DFT results

We ran r²SCAN+rVV10 on Li5Sn2Bi in I4/mmm and found that its net magnetization is 0.0 μ_B/atom.
When V3Mn4Al in Pmmm is calculated with DFT (r2SCAN), the volume is 14 Å^3/atom.
We ran DFT (r2SCAN) on the (011) monoclinic PPd₆ surface in P2₁/c and found that its surface energy is 1.5 J/m².
When perovskite HoO₃Sc is calculated with DFT (r2SCAN), the volume is 12 Å^3/atom. Measurements on it find a volume of 12.26 Å³/atom (diffraction).
We ran DD-r²SCANH on orthorhombic KNaS₃ in Cmc2₁ and found that its theoretical VBM–CBM gap is 3.3 eV.
We ran HSE06+D3 on a neutral vacancy on the sulfur sublattice (V_S) in monoclinic Ag₂MgS₄Si in Pc (S-rich) and found that its E_f is 2.9 eV.
When tetragonal CoNi₂Sc₆ in I4/mcm is calculated with DFT (r2SCAN), the formation enthalpy is -0.2 eV atom⁻¹.
When the (104) surface of Sr4AuZn3 in P4/mmm is calculated with RPBE (remark: on (104), next to Sr and Zn), the RPBE activation energy for N₂ dissociation from the gas phase is 0.95 eV, the activation barrier Ea for N₂(ads) dissociation calculated with the RPBE functional is 1.06 eV, the RPBE energy of the N₂ dissociation transition state relative to the gas-phase molecule and clean surface is 0.948 eV and the RPBE energy of N₂ fragments coadsorbed on neighboring sites is -0.79 eV.
When interstitial zinc (Znᵢ) in rhombohedral CN₃Zr₄ in R3̄m is calculated with DFT (r2SCAN), the E_bind (single Zn interstitial) is -7.06 eV, the insertion voltage V_ins (one Zn atom added) is -3.53 V, the volume change on inserting one Zn atom is 16.3 Å^3 and the net spin moment change of the simulation cell after inserting one zinc atom is 0.00 μ_B.
We ran DFT (r2SCAN) on trigonal Ba₆O₁₈PtTi₅ in P3m1 and found that its volume is 13 Å^3/atom.
When interstitial chlorine (Clᵢ) in orthorhombic ordered CdSe₀.₂₅S₀.₇₅ in Pmn2₁ is calculated with r²SCAN+rVV10, the volume change on inserting one Cl atom is 20.2 Å^3 and the net spin moment change of the simulation cell after inserting one chlorine atom is 1 μ_B.
When Mg4NiCu in P6222 is calculated with DFT (r2SCAN), the volume is 17 Å^3/atom.
We ran a hydrogen-like model (on r²SCAN's band mass) on interstitial Te in bixbyite In2O3 in Ia-3 (remark: a hydrogen-like estimate) and found that its EC − ED is 0.03 eV.
When tetragonal ordered Mg₀.₈Zn₀.₂O in I4/m is calculated with DFT (r2SCAN), the volume is 9 Å^3/atom.
When rhombohedral AsHgSb in R3m is calculated with r²SCAN+rVV10, the net magnetization is 0.0 μ_B/atom.
We ran hybrid DFT (HSE06) on monoclinic AsCl₄Rb in P2₁/c and found that its theoretical VBM–CBM gap is 4.5 eV.